Computed values

We ran r2SCAN-L on SSe<sub>3</sub>Sn<sub>2</sub> (space group P3m1) (remark: doubtful: it includes the strain energy of another functional's geometry) and found that its formation energy is -0.1 eV per atom.

We ran GGA-PBEsol on Bi<sub>2</sub>CaCu<sub>2</sub>Na<sub>2</sub> (space group R-3m) and found that its density of states within about 0.2 eV of the Fermi level is 0.128 states/eV per atom, its shear modulus (Hill average) is 22.98 GPa, its Young's modulus (Hill average) is 56.75 GPa, its elastic constant C11 is 91.14 GPa, its elastic constant C12 is 33.49 GPa and its elastic constant C13 is 16.60 GPa.

We ran r²SCAN on AsO<sub>4</sub>Sc (space group P2<sub>1</sub>/c) and found that its hole mass (harmonic mean over directions) is 2.069 m_e, its shear modulus (Hill average) is 120.8 GPa, its Young's modulus (Hill average) is 303.5 GPa, its Poisson's ratio (Hill average) is 0.256 and its longitudinal speed of sound in a polycrystal is 8.687 km/s.

We ran r2SCANh on C6H6S6 (space group P21/c) and found that its computed band gap is 3.4 eV.

When cyclohexasulfur (S) ((0001) in-plane biaxial strain of +2.25%) is calculated with MGGAC, the computed smallest direct gap is 3.133 eV.

We ran HSE on Ba<sub>3</sub>O<sub>4</sub>Zn (space group Amm2) (remark: doubtful: two programs disagree under PBEsol) and found that its lattice constant a is 4.014 Å.

When Mg2GeO4 (space group C2/m) is calculated with GGA-PBEsol (remark: doubtful), the hole mass (harmonic mean over directions) is 3.578 m_e.

When LaPb<sub>2</sub> (space group Cmmm) is calculated with SevenNet-l3i5 (machine-learned potential) (remark: doubtful: it relaxed to a cell whose proportions differ from the given one's by over 8%), the shear modulus (Hill average) is 15.18 GPa, the Young's modulus (Hill average) is 41.18 GPa, the Poisson's ratio (Hill average) is 0.356, the longitudinal speed of sound in a polycrystal is 2.659 km/s, the transverse speed of sound in a polycrystal is 1.257 km/s and the elastic Debye temperature is 132.8 K.

When Co2CuIn4 (space group C2/m) is calculated with HSE, the net magnetic moment is 0.5 μB per atom.

When NiAs-type BaO (space group P6<sub>3</sub>/mmc) is calculated with HSE, the volume is 20 Å³ per atom.

We ran rev-vdW-DF2 on S<sub>3</sub>Sb<sub>4</sub>Se<sub>2</sub>Te (space group P3m1) and found that its hole mass (harmonic mean over directions) is 1.246 m_e.

When FeTi<sub>5</sub>Zn<sub>4</sub> (space group P4/mmm) is calculated with r²SCAN (remark: doubtful), the net magnetic moment is 0.2 μB per atom.

In experiments on unstrained Co2FeSi (L2_1 full Heusler, Fm-3m), the ordered moment is 2.6 μB (for Fe, 300 K, XMCD at L2). When L21 Co<sub>2</sub>FeSi (sheared by +3.6% between the [001] and [110] axes) is calculated with optPBE-vdW, the mean Fermi velocity is 2.077 10⁵ m/s, the spin polarisation near the Fermi level is -69.04 %, the largest spin moment on one atom is 2.728 μB, the energy relative to the unstrained cell is 5.590 meV/atom and the shear stress is 4.374 GPa.

When Ag<sub>6</sub>Au<sub>2</sub>Ti (space group C2/m) is calculated with optPBE-vdW, the computed band gap is 0.0 eV.

We ran r2SCAN+rVV10 on CdI<sub>2</sub>O<sub>2</sub>Pb<sub>2</sub> (space group C2/m) and found that its bulk modulus is 33 GPa.

We ran MGGAC on FeTa<sub>5</sub> (space group Cmmm) (ferromagnetically ordered) and found that its density of states within about 0.4 eV of the Fermi level is 0.993 states/eV per atom, its spin polarisation near the Fermi level is 7.02 % and its largest spin moment on one atom is 1.743 μB.

We ran GGA-PBEsol on CuSiY (space group P6<sub>3</sub>/mmc) and found that its formation energy is -0.7 eV per atom.

We ran r²SCAN on BIr (space group Cmcm) ((010) in-plane biaxial strain of +1.5%) and found that its lattice constant a is 4.049 Å, its lattice constant b is 5.782 Å, its lattice constant c is 3.994 Å, its density is 14.42 g/cm³, its mean distance to the nearest neighbour is 2.097 Å and its shortest distance from B to its first shell of neighbours is 2.097 Å.

When MoS<sub>4</sub>Te<sub>2</sub>W<sub>2</sub> (space group Cm) (-2% uniaxial deformation along [010]) is calculated with HSE06+D3(BJ), the computed smallest direct gap is 1.882 eV.

We ran GGA-PBEsol on IrTi<sub>4</sub>Zr (space group C2/m) ((001) in-plane biaxial strain of +1.5%) and found that its volume is 17 Å³ per atom.

We ran HSE06+D3 on CF<sub>4</sub> (space group Cmc2<sub>1</sub>) and found that its longest distance from C to its first shell of neighbours is 1.327 Å.

When InGa2N2Sb (space group P3m1) is calculated with r²SCAN, the computed band gap is 0.0 eV.

In the lab, unstrained O3W (P21/c) shows a smallest direct gap of 3.5 eV (direct optical gap, photoelectrochemical). When O<sub>3</sub>W (space group Pbcn) ((001) in-plane biaxial strain of -3%) is calculated with MGGAC, the computed smallest direct gap is 2.092 eV.

We ran GAM on Ca<sub>8</sub>Co (space group Fm-3m) (uniaxial ε_[110] = +1.5%, ε<sub>⊥</sub> = 0) and found that its energy relative to the unstrained cell is 0.702 meV/atom and its uniaxial stress, positive in tension is 0.538 GPa.